Calculated properties

Compound; Symmetry; Case; Method; Result; lab value
O₄SbV; No. 52; (001)-oriented surface; DFT (r2SCAN); ionization energy 7.0 eV; -
LiGaS₂ (lithium gallium sulfide); No. 33; -; DD-r2SCANH with spin-orbit coupling; calculated band gap 5.0 eV; band gap 4.15 eV (orthorhombic Pna21, single crystal, optical absorption)